Formula; Space group; Case; Method; Remark; Result; experiment
lanthanum yttrium scandium oxide (LaYSc₂O₆); #8; uniaxial [100] strain of +2.25%; r2SCAN; -; "energy difference ΔE with respect to the unstrained lattice 2.238 meV per atom; uniaxial normal stress (compression negative) 2.599 GPa"; -
paraelectric lithium niobate; -; -; PET-OMat-S (machine-learned potential); -; V/N 11.1 Å³/atom; volume 10.29 Å³/atom (diffraction)
WMo₃Ir₂Pt₂ intermetallic; #25; uniaxial [010] strain of +2.4%; PET-OMAD-S (machine-learned potential); -; V/N 14.9 Å³/atom; -
silver indium tin antimonide (Ag₄In₂SnSb); #25; -; LDA; -; calculated band gap 0.00 eV; -
copper cadmium zinc oxide (CuCd₂ZnO₄); #6; -; PBE; -; magnetic moment per atom 0.13 Bohr magnetons per atom; -
Mo₇Ir₃ intermetallic; #156; -; r2SCAN; doubtful: it includes the strain energy of another functional's geometry; formation energy per atom 0.08 eV/atom; -
Cs2PbCdBr6; Pmm2; -; LDA; -; V/N 34.9 Å³/atom; -
SnVGe2; P-4m2; on the lattice of SnSiGe2; PBEsol; -; "electronic DOS in a window of about ±0.2 eV centered on the Fermi energy 0.727 states/eV per atom; mean magnitude of the group velocity on the Fermi surface 2.438 10⁵ m/s; spin polarization near EF 71.12 %; largest on-site spin moment 0.888 μB"; -
chalcopyrite CuInS2; I-42d; -; PET-MAD-S 1.6 (machine-learned potential); -; V/N 21.2 Å³/atom; volume 21.22 Å³/atom (diffraction)
lead tin oxide (PbSnO₂); #99; uniaxial [001] strain of -1%; HSE06@PBE; -; calculated smallest direct gap 2.336 eV; -
Ga₂O₃ (gallium oxide); #152; -; PW91; -; hole effective mass mh* harmonically averaged over directions 3.156 mₑ; -
W3MoSe2Te6; Pm; -0.5% biaxial strain in the (001) plane; PBE+D3(BJ); -; "electronic DOS in a window of about ±0.4 eV centered on the Fermi energy 0.287 states/eV per atom; energy difference ΔE with respect to the unstrained lattice 0.627 meV per atom; direction-averaged in-plane stress σip (positive for tension) -0.827 GPa"; -
wurtzite SiGe; -; biaxial ε∥ = -2.4%, (0001) plane; GW (G₀W₀@PBE); -; calculated band gap 0.74 eV; Si0.5Ge0.5 (alloy, amorphous): optical gap 1.43 eV (film, hydrogenated a-Si,Ge:H, about 50 at.% Ge, magnetron sputtered, Tauc plot)
BeCe₂As₂Te; #187; -; RPBE+D3; -; magnetic moment per atom 0.33 Bohr magnetons per atom; -
YHF₂; #123; -; r2SCAN; -; electron band mass 1.89 mₑ; -
Sb3N5; Cmcm; -; SevenNet-l3i5 (machine-learned potential); -; incompressibility 151 GPa; -